Calculated properties

When Cl substituting for Br in H6AlO4Br (C2/c) (1 in 4) is calculated with DD-r2SCANH, the theoretical max. energy gap near E_F is 8.475 eV and the theoretical energy of the lowest unoccupied state relative to the highest occupied state is 8.475 eV.
We ran GFN1-xTB (tight binding) on P substituting for N in BN (F-43m) (1 in 27) and found that its theoretical max. energy gap near E_F is 8.351 eV and its theoretical energy of the lowest unoccupied state relative to the highest occupied state is 8.351 eV. In experiments on undoped BN (cubic, F-43m), the band gap is 6.4 eV.
We ran HISS on a P atom occupying an O lattice site (3-fold site) in M-fergusonite lutetium niobate (1 of 16 replaced) and found that its theoretical max. energy gap near E_F is 1.959 eV, its theoretical energy of the lowest unoccupied state relative to the highest occupied state is 1.959 eV, its M_tot per cell is 1 μ_B and its largest on-site spin moment is 0.474 μ_B.
When a Lu atom occupying a Sc lattice site (site 2 of 2) in rhombohedral Y₂Sc₄InN₇ (R-3m) (1 of 12 replaced) is calculated with DFT (r2SCAN), the theoretical max. energy gap near E_F is 0.692 eV and the theoretical energy of the lowest unoccupied state relative to the highest occupied state is 0.692 eV.
When a Br atom occupying a Se lattice site (site 3 of 4) in triclinic W₂RuSe₄ (P-1) (1 of 16 replaced) is calculated with hybrid DFT (HSE06), the theoretical max. energy gap near E_F is 0.975 eV and the theoretical energy of the lowest unoccupied state relative to the highest occupied state is 0.000 eV.
We ran HSE06+D3(BJ) on trigonal Zr₂TiS₆ (P-3m1) and found that its theoretical max. energy gap near E_F is 0.893 eV and its theoretical energy of the lowest unoccupied state relative to the highest occupied state is 0.893 eV.
When rhombohedral YLuO₃ (R3c) is calculated with hybrid DFT (HSE06), the theoretical max. energy gap near E_F is 6.034 eV and the theoretical energy of the lowest unoccupied state relative to the highest occupied state is 6.034 eV.
We ran PBEsol0 on a neutral Hf vacancy (site 2 of 2) in trigonal Pb₃Hf₂SnO₉ (P3m1) (30-site supercell) (remark: doubtful: the moment doesn't fit the electron count, so bands are partly filled on this k-mesh) and found that its theoretical max. energy gap near E_F is 1.313 eV, its theoretical energy of the lowest unoccupied state relative to the highest occupied state is 0.000 eV, its M_tot per cell is 2.222 μ_B and its largest on-site spin moment is 0.671 μ_B.
When a Rh atom occupying a Sc lattice site in delafossite ScCuO₂ (R-3m) (1 of 7 replaced) is calculated with GW (G0W0 from r2SCAN), the theoretical max. energy gap near E_F is 3.099 eV and the theoretical energy of the lowest unoccupied state relative to the highest occupied state is 3.099 eV. Experimentally, undoped ScCuO2 (3-layer polytype, R-3m) has an optical gap of 3.88 eV (powder, UV-vis absorption spectra).
We ran RS-DDH on OII-hafnia and found that its theoretical max. energy gap near E_F is 5.223 eV and its theoretical energy of the lowest unoccupied state relative to the highest occupied state is 5.223 eV. When HfO2 (monoclinic, P21/c) is measured, the band gap is 5.7 eV.
When a neutral O vacancy (next to 1 Al, 1 Ga and 2 Ni) in orthorhombic NiGaAlO₄ (Imma) (28-site supercell) is calculated with DD-RSH-CAM (remark: not the ground state), the theoretical max. energy gap near E_F is 3.418 eV, the theoretical energy of the lowest unoccupied state relative to the highest occupied state is 3.418 eV, the M_tot per cell is 8 μ_B and the largest on-site spin moment is 1.831 μ_B.
We ran TASK on a Bi atom occupying a Sb lattice site in monoclinic BaAgSbSe₃ (P2₁/m) (1 of 4 replaced) and found that its theoretical max. energy gap near E_F is 1.320 eV and its theoretical energy of the lowest unoccupied state relative to the highest occupied state is 1.320 eV.
We ran optB86b-vdW on Hg substituting for In (next to 3 N and 1 P) in In3Al3NP5 (P3m1) (11.1% Hg) and found that its theoretical max. energy gap near E_F is 0.249 eV and its theoretical energy of the lowest unoccupied state relative to the highest occupied state is 0.000 eV.
When a neutral Te vacancy (site 4 of 6) in orthorhombic MgCd₂Zn₃Te₆ (Pmm2) (24-site supercell) is calculated with hybrid DFT (HSE06), the theoretical max. energy gap near E_F is 1.821 eV and the theoretical energy of the lowest unoccupied state relative to the highest occupied state is 1.821 eV.
We ran TASK on pyrochlore gadolinium titanate and found that its theoretical max. energy gap near E_F is 3.601 eV and its theoretical energy of the lowest unoccupied state relative to the highest occupied state is 3.601 eV. In experiments on it, the band gap is 3.5 eV (cubic pyrochlore).
We ran SCAN on Zr2FePtSb2 (I-42d) and found that its theoretical max. energy gap near E_F is 1.250 eV and its theoretical energy of the lowest unoccupied state relative to the highest occupied state is 1.250 eV.
We ran hybrid DFT (HSE06) on beta-iron disilicide and found that its theoretical max. energy gap near E_F is 1.597 eV and its theoretical energy of the lowest unoccupied state relative to the highest occupied state is 1.597 eV. Measurements on FeSi2 (Cmce) find a band gap of 0.87 eV (direct, optical absorption).
When a Te atom occupying a P lattice site (next to 4 Al) in monoclinic In₂Al₃P₂As₃ (Cm) (1 of 6 replaced) is calculated with LAK, the theoretical max. energy gap near E_F is 1.382 eV and the theoretical energy of the lowest unoccupied state relative to the highest occupied state is 0.000 eV.
When an Ag atom occupying an Au lattice site in monoclinic CsAuTe₂Se (C2/c) (1 of 6 replaced) is calculated with AM05, the theoretical max. energy gap near E_F is 0.732 eV and the theoretical energy of the lowest unoccupied state relative to the highest occupied state is 0.732 eV.
We ran DFT (r2SCAN) on a Hg atom occupying an Al lattice site in rhombohedral CdAlAsSe (R3m) (1 of 7 replaced) and found that its theoretical max. energy gap near E_F is 1.306 eV and its theoretical energy of the lowest unoccupied state relative to the highest occupied state is 0.000 eV.
We ran hybrid DFT (HSE06) on Cd substituting for Al in BiAlB2O6 (C2) (1 in 4) and found that its theoretical max. energy gap near E_F is 4.482 eV, its theoretical energy of the lowest unoccupied state relative to the highest occupied state is 0.706 eV, its M_tot per cell is 1 μ_B and its largest on-site spin moment is 0.235 μ_B.
When an As atom occupying a Sb lattice site in rhombohedral K₃Ag₃Sb₂ (R-3m) (1 of 8 replaced) is calculated with HISS+SOC, the theoretical max. energy gap near E_F is 1.835 eV and the theoretical energy of the lowest unoccupied state relative to the highest occupied state is 1.835 eV.
When tetragonal KLiZnTe₂ (I-4m2) is calculated with hybrid DFT (HSE06), the theoretical max. energy gap near E_F is 2.377 eV and the theoretical energy of the lowest unoccupied state relative to the highest occupied state is 2.377 eV.
When Cd substituting for Cu in ScCuSnS3 (P21/m) (1 in 6) is calculated with DFT (r2SCAN), the theoretical max. energy gap near E_F is 1.054 eV and the theoretical energy of the lowest unoccupied state relative to the highest occupied state is 0.000 eV.